formula  symmetry  method  V/N [Å3/atom]  observed
zinc-blende BeS  F4̄3m, cubic  revPBE+D3  13.7  -
KEuSiS₄  P2₁, monoclinic  B3LYP  27.5  volume = 24.64 Å³/atom (170 K, diffraction)
CrCl₃  C2/m, monoclinic  revTPSS  28.6  CrCl3 (P3212): volume = 22.60 Å³/atom (diffraction)
A-type Pr₂O₃  P3̄m1, trigonal  PET-OMat (a learned potential that was trained on PBE), at its own relaxed structure and not DFT's  16.1  Pr2O3 (P321): volume = 15.40 Å³/atom (diffraction)
orthorhombic Cu₂ZnSiS₄  -  optB86b-vdW  18.1  volume = 18.26 Å³/atom (296 K, diffraction)
CaV₂O₆  C2/m, monoclinic  rVV10  13.9  -
PrLuSe₃  Cmcm, orthorhombic  rev-vdW-DF2  26.1  volume = 25.67 Å³/atom (193 K, diffraction)
alpha-VIr  Cmmm, orthorhombic  r2SCAN0  13.6  volume = 13.67 Å³/atom (diffraction)
rock-salt LaP  Fm3̄m, cubic  r2SCAN  28.0  volume = 27.34 Å³/atom (diffraction)
Ta₅Ge₃  I4/mcm, tetragonal  r2SCANh  16.4  -
Bi₂CdS₄  C2/m, monoclinic  LAK  26.9  -
D022 NbAl3  I4/mmm  r2SCAN  15.7  -
GdScS3  Pnma  r2SCAN+rVV10  21.3  volume = 21.24 Å³/atom (diffraction)
hcp Mg  P6₃/mmc, hexagonal  RPBE  23.7  volume = 23.24 Å³/atom (diffraction)
Tl₂BiP₂S₇  C2/c, monoclinic  rev-vdW-DF2  25.6  volume = 25.30 Å³/atom (175 K, diffraction)
zircon-type HoVO₄  -  r2SCAN  13.1  volume = 12.98 Å³/atom (diffraction)
K  Im-3m  rev-vdW-DF2  70.3  volume = 75.62 Å³/atom (diffraction)
Na₂ZnGe₂Se₆  I4/mcm, tetragonal  BLYP  30.2  volume = 25.62 Å³/atom (293 K, diffraction)
chalcopyrite AgGaTe₂  -  r2SCAN+rVV10  30.1  volume = 29.51 Å³/atom (diffraction)
L12 TaRh₃  -  PET-MAD (a learned potential that was trained on r2SCAN), at its own relaxed structure and not DFT's  14.5  volume = 14.38 Å³/atom (diffraction)
CeCu₂Si₂  I4/mmm, tetragonal  vdW-DF-cx  16.0  volume = 16.59 Å³/atom (198 K, diffraction)
SbF3  Ama2  r2SCAN  16.4  volume = 16.76 Å³/atom (diffraction)
LuCo₃B₂  P6/mmm, hexagonal  PBEsol  10.3  volume = 10.77 Å³/atom (diffraction)
inverse spinel MgIn₂S₄  Imma, orthorhombic  r2SCANh  22.1  MgIn2S4 (Fd-3m): volume = 21.80 Å³/atom (diffraction)
YNiAl₂  Cmcm, orthorhombic  r2SCAN+D3  17.4  -
half-Heusler HfPdSn  F4̄3m, cubic  PBE+D3  20.9  volume = 20.83 Å³/atom (diffraction)
full-Heusler Ni₂HfSn  -  r2SCAN  15.1  volume = 15.19 Å³/atom (diffraction)
SrB₄O₇  Pmn2₁, orthorhombic  HSEsol  8.2  volume = 8.37 Å³/atom (diffraction)
CsInTe₂  C2/c, monoclinic  RPBE  49.5  volume = 42.56 Å³/atom (293 K, diffraction)
chalcopyrite CuAlSe₂  I4̄2d, tetragonal  PBEsol  21.3  volume = 21.54 Å³/atom (diffraction)
Nb₅Ga₃  I4/mcm, tetragonal  SCAN  16.7  volume = 16.78 Å³/atom (diffraction)
Pd₂ZrIn  Fm3̄m, cubic  PBEsol  17.4  -